formula  symmetry  system  theory  remark  result  lab value
Fe4Ni2AlGa  P-4m2  2 + 2 superlattice  PBEsol  -  density 8.005 g/cm³; mean distance to the nearest neighbour 2.450 Å; lattice constant a 4.010 Å; lattice constant c 11.29 Å; mean distance from Ga to its 8 nearest neighbours 2.453 Å; mean distance from Al to its 8 nearest neighbours 2.450 Å  -
Ti₂SiGe  #26  m/n superlattice, m = 1, n = 1  PBEsol  -  volume 15.1 Å³ per atom  -
BaAg₂As₂  #139  -  HSE06  -  density of states within about 0.4 eV of the Fermi level 0.256 states/eV per atom  -
HgCN2  R-3m  -  r²SCAN+D3(BJ)  -  calculated band gap 1.01 eV  -
Ir₃Sn  #221  -  r2SCAN  doubtful  mean distance to the nearest neighbour 2.801 Å  -
Ti4GaCuZn6  P2/c  2 + 2 superlattice  HSE06  -  net moment 0.50 μB per atom  -
LaPtGe2  Cmcm  -  SevenNet-l3i5 (machine-learned potential)  -  volume 21.6 Å³ per atom  -
NiRuAl₃  #65  m/n superlattice, m = 1, n = 1  LDA  -  density of states within about 0.4 eV of the Fermi level 0.449 states/eV per atom  -
Sc4Mn2Fe2Si3Ge  Pm  2 + 2 superlattice  BEEF-vdW  -  net moment 0.63 μB per atom  -
Tl₂Ag₂SeS  #99  m/n superlattice, m = 1, n = 1  WC  -  median energy of the optical transitions 2.472 eV  -
VMoNi₄  #47  m/n superlattice, m = 1, n = 1  r²SCAN+rVV10  -  energy of formation -0.13 eV per atom  -
Cs2SnGeCl2Br4  Cm  2 + 2 superlattice  r2SCAN  doubtful: the result may owe much to the strain of another method's geometry  calculated band gap 0.84 eV  -
Sc2Ag2Cu2InGa  P-4m2  1 + 1 superlattice  HSE06  -  density of states within about 0.4 eV of the Fermi level 0.287 states/eV per atom; shear modulus (Hill average) 34.42 GPa; Young's modulus (Hill average) 92.37 GPa; Poisson's ratio (Hill average) 0.342; longitudinal speed of sound in a polycrystal 4.382 km/s; transverse speed of sound in a polycrystal 2.148 km/s  -
PdCd₂Cu₂Au₂  #25  m/n superlattice, m = 1, n = 1  WC  doubtful: it includes the strain energy of another functional's geometry  energy of formation -0.07 eV per atom  -
SnPtSSe3  Cm  -  r²SCAN+rVV10  doubtful: it includes the strain energy of another functional's geometry  energy of formation -0.49 eV per atom  -
Hf2CrZn  P4/mmm  -  PBEsol  -  density of states within about 0.4 eV of the Fermi level 1.054 states/eV per atom  -
NaCuMnTeSe  P3m1  1 + 1 superlattice  HSE06  -  energy of formation -0.80 eV per atom  -
V₂FeRu  #47  m/n superlattice, m = 3, n = 3  PBEsol  -  density of states within about 0.4 eV of the Fermi level 1.308 states/eV per atom; spin polarisation near the Fermi level 26.71 %; largest spin moment on one atom 1.273 μB  -
boron monoselenide  -  two-dimensional crystal, bilayer, parallel stacking, Se over B  r²SCAN+D3(BJ)  -  ionization potential 5.58 eV  -
yttrium disilicide  #191  -  HSE06  -  calculated band gap 0.00 eV  YSi2 (phase not stated): band gap 0 eV (metallic, no gap)
La₂CoPdGe₄Si₂  #99  m/n superlattice, m = 1, n = 1  r2SCAN  -  density of states within about 0.4 eV of the Fermi level 0.329 states/eV per atom  -
Zn₂Sn₂Ge₂P₂BiAs  #1  m/n superlattice, m = 2, n = 2  PBEsol  -  energy of formation 0.04 eV per atom  -
body-centered tetragonal indium metal  -  -  PET-OMat-S (machine-learned potential)  doubtful  volume 27.7 Å³ per atom  volume 26.14 Å³/atom (diffraction)
TaNbPt₂Se₆Te₂  #156  m/n superlattice, m = 2, n = 2  r²SCAN+D3(BJ)  -  energy of formation -0.55 eV per atom  -
MoWCoNi  #123  m/n superlattice, m = 2, n = 2  PBEsol+DMFT  -  largest lasting moment of a d shell in the paramagnet 0.491 μB; largest instantaneous moment of a d shell 1.754 μB; mass enhancement of the quasiparticles 1.532  -
USbSe  #129  -  r2SCAN  -  energy of formation -1.22 eV per atom  -
Hf2Zr2C2SeS  P-6m2  3 + 3 superlattice  HSE06  -  energy of formation -1.44 eV per atom  -
CdHgAs₂P₂  #5  m/n superlattice, m = 1, n = 1  r2SCAN  -  density 6.040 g/cm³; mean distance to the nearest neighbour 2.420 Å; lattice constant a 11.18 Å; lattice constant b 4.625 Å; lattice constant c 7.613 Å; β of the conventional cell 132.8 °  -
Ta5V5Ru2  Pmmm  1 + 1 superlattice  PET-MAD-S 1.6 (machine-learned potential)  -  bulk modulus 178 GPa  -
LaRhBN  P4/nmm  -  vdW-DF-cx  -  volume 13.9 Å³ per atom  -
SrZrN2  R-3m  -  r2SCAN  -  volume 14.6 Å³ per atom  -
Ni4CuAu  P-3m1  1 + 1 superlattice  WC  -  density of states within about 0.4 eV of the Fermi level 1.304 states/eV per atom; spin polarisation near the Fermi level -60.16 %; largest spin moment on one atom 0.567 μB  -